crystal  space group  case  experiment  theory  K_0 [GPa]
cubic CdTe  -  ε_biax = -0.5% in the (110) plane  unstrained CdTe (cubic ZnS type, F-43m): bulk modulus = 42 GPa (mean cation polyhedral modulus, equals crystal's by symmetry)  GGA-PBEsol  43
Al  Fm-3m, cubic  -  bulk modulus = 70 GPa  GGA-PBEsol  83
Cu  Fm-3m  at 6 GPa  Cu (fcc, Fm-3m) at ambient pressure: bulk modulus = 133 GPa  PET-OMAD-S (machine-learned potential)  183
CdGeN2  R-3m, rhombohedral  -  -  PET-MAD-S 1.6+D3(BJ) (machine-learned potential)  206
AlB2-type TaB2  -  -  bulk modulus = 336.3 GPa (AlB2-type hexagonal, powder, equation of state from high-pressure X-ray diffraction)  PET-OMat-S (machine-learned potential)  292
HgZnS2  P3m1  -  -  GGA-PBE  57
Co2P  Fm-3m, cubic  -  -  GGA-PBE  222
zinc-blende BeSe  F-43m  at 4 GPa  BeSe (F-43m) at ambient pressure: bulk modulus = 92.2 GPa  GGA-PBEsol  95
3R-LaCuO2  -  -  bulk modulus = 154 GPa (delafossite, powder, 298 K, 3rd-order Birch-Murnaghan fit, high-pressure XRD)  GGA-PBEsol  111
PdAuInSb  P3m1, trigonal  -  -  PET-OMAD-S (machine-learned potential)  98
YAgO2  P6_3/mmc, hexagonal  -  -  GGA-PBEsol  117
PtTe  P4_2/mmc, tetragonal  -  -  GGA-PBEsol  96
ZrNbC  R3m, rhombohedral  -  -  GGA-PBEsol  171
NaCl-type AgCl  -  -  bulk modulus = 44.1 GPa (298 K, adiabatic)  GGA-PBE  45
hexagonal Na3Sb  -  -  -  GGA-PBEsol  21
CsI  Fm-3m, cubic  -  CsI (phase not stated): bulk modulus = 12.6 GPa (298 K, adiabatic, from single-crystal elastic constants, ultrasonic)  GGA-PBEsol  10
HfSiO4  I4_1/amd, tetragonal  -  -  PET-OMAD-S (machine-learned potential)  222
scheelite-type SrMoO4  -  -  bulk modulus = 71 GPa (scheelite, powder, 300 K, high-pressure x-ray diffraction)  PET-OMAD-S (machine-learned potential)  69
Li2CuSb  F-43m, cubic  -  -  PET-OMat-S (machine-learned potential)  53
CdZnS2  P-4m2, tetragonal  -  -  GGA-PBEsol  69
B1 PbSe  -  at a pressure of 4 GPa  PbSe (cubic, Fm-3m) at ambient pressure: bulk modulus = 47.7 GPa (from single-crystal elastic constants)  GGA-PBE  64
ZrIr3  Pm-3m, cubic  at the lattice parameters of TiIr3  -  PET-OMAD-S (machine-learned potential)  387
Mg8SiGe3  Pm-3m, cubic  -  -  DFT-LDA  57
NbP  P-6m2, hexagonal  -  NbP (I41md): bulk modulus = 207 GPa (synchrotron XRD in a diamond anvil cell)  PET-OMAD-S (machine-learned potential)  175
RuIr  P4/mmm  on the lattice of NbIr  -  GGA-PBEsol  180
YZrB4  Pmmm, orthorhombic  -  -  GGA-PBEsol  208
face-centered cubic Au  -  -  bulk modulus = 173.2 GPa (300 K)  DFT-LDA  191
antifluorite K2Se  -  -  -  DFT-LDA  21
Ca3MgS4  Pm-3m, cubic  -  -  PET-OMAD-S (machine-learned potential)  61
Sn2GeSi  P-4m2, tetragonal  -  -  GFN1-xTB (tight binding)  66
cubic Li3Sb  -  -0.8% strain applied along the [110] axis  -  GGA-PBEsol  34
β-PbF2  -  -  bulk modulus = 61 GPa (fluorite, mean cation polyhedral modulus, equals crystal's by symmetry)  GGA-PBEsol  77